Computed values

Ti2CuIn (P4/mmm) was studied in HISS (remark: doubtful), where its largest spin moment on one atom equals 0.885 μB.
Within BEEF-vdW, Ba2V3O9 (P21) (-0.5% biaxial strain in the (001) plane) is found to have a largest spin moment on one atom of 0.936 μB.
Within M06-SX, PdIrO₄ (Cmmm) ((001) plane strained biaxially by +1.5%) is found to have a largest spin moment on one atom of 0.752 μB.
Within SCAN+rVV10, thortveitite-type Co₂P₂O₇ is found to have a largest spin moment on one atom of 2.745 μB.
Hf₂VS₃Se₃ (P3m1) was studied in HSE06 hybrid DFT, where its largest spin moment on one atom equals 1.390 μB.
Within MN15-L, MnHfBa₂O₆ (Fm3̄m) (remark: not the ground state) is found to have a largest spin moment on one atom of 3.384 μB.
Within HSE06 hybrid DFT, MnCaCs₂Br₆ (P3̄m1) is found to have a largest spin moment on one atom of 4.666 μB.
Within r²SCAN+rVV10, NiC₂N₂S₂ (C2/m) is found to have a largest spin moment on one atom of 1.490 μB. In experiments on NiC2N2S2 (C2/m), the ordered moment is 1.75 μB (for Ni, 1.5 K, neutron powder diffraction).
CoLi₂Sr₂O₂S₂ (I4/mmm) (uniaxial [001] strain of +1.5%) was studied in HSE06 hybrid DFT, where its largest spin moment on one atom equals 2.427 μB.
Within DFT-LDA, MoKCs₂BrF₅ (I4mm) ((001) plane strained biaxially by +1.5%) is found to have a largest spin moment on one atom of 2.515 μB.
BaMnSO (P21/m) was studied in r²SCAN+rVV10, where its largest spin moment on one atom equals 3.858 μB.
WNiO₄ (P2/c) ((100) plane strained biaxially by +1.5%) was studied in DFT (PBEsol) (remark: not the ground state), where its largest spin moment on one atom equals 1.534 μB, its energy relative to the unstrained cell equals 4.127 meV/atom and its mean in-plane stress, positive in tension equals 4.238 GPa. Experiment gives unstrained WNiO4 (P2/c) an ordered moment of 2.25 μB (single crystal, for Ni, single-crystal neutron diffraction).
PtNiO₃ (R3̄) was studied in LAK, where its largest spin moment on one atom equals 1.650 μB.
Within HSE06 hybrid DFT, NbMnLaO₆ (P312) is found to have a largest spin moment on one atom of 2.749 μB.
CuCs₃F₆ (P1̄) was studied in DFT (PBEsol), where its largest spin moment on one atom equals 1.113 μB.
Within r²SCAN+rVV10, CaMnCr4Se8 (F-43m) (+1% uniaxial strain along [111]) is found to have a largest spin moment on one atom of 4.475 μB.